Simulation summary

hybrid DFT (HSE06) gives trigonal ScIrCoO₆ (space group P312) (same cell size and shape as LaIrCoO₆) a net magnetic moment of 0.3 μB/atom.
DFT (r2SCAN) predicts that Ag3Al2GaO6 (space group C2/m) has a formation energy of -1.9 eV/atom.
SevenNet-0 (machine-learned potential) gives tetragonal VCrNi₈ (space group P4/m) (+2.4% biaxial (001) strain at constant perpendicular cell length) a lowest optical phonon at the zone centre (negative if imaginary) of 125.4 cm⁻¹.
hybrid DFT (HSE06) gives monoclinic AsSO₃F (space group P2₁/m) a lowest optical phonon at the zone centre (negative if imaginary) of -139.8 cm⁻¹.
DFT (r2SCAN) gives tetragonal Sc₃Ru₂Si (space group P4/mmm) a resistivity from phonons at 300 K (in the basal plane) of 6.649 μΩ cm, a resistivity from phonons at 300 K (along c) of 23.75 μΩ cm, an electron-phonon coupling constant λ of 0.233 and an electrons' mean free path at 300 K of 18.39 nm.
hybrid DFT (HSE06) gives cubic Fe₂Co (space group Fd3̄m) a density of states within about 0.2 eV of the Fermi level of 0.320 states/eV per atom, a spin polarisation near the Fermi level of -39.51 % and a largest spin moment on one atom of 3.006 μB.
HISS+SOC predicts that YInO3 (space group Pnma) (at 3 GPa) has a computed band gap of 5.5 eV. Experiment gives YInO3 (P63cm) at ambient pressure a band gap of 3.8 eV (powder, diffuse reflectance edge).
hybrid DFT (HSE06) predicts that InGa2Al2As5 (space group Imm2) (on the lattice of InGa2Al2P5) has a computed smallest direct gap of 1.735 eV.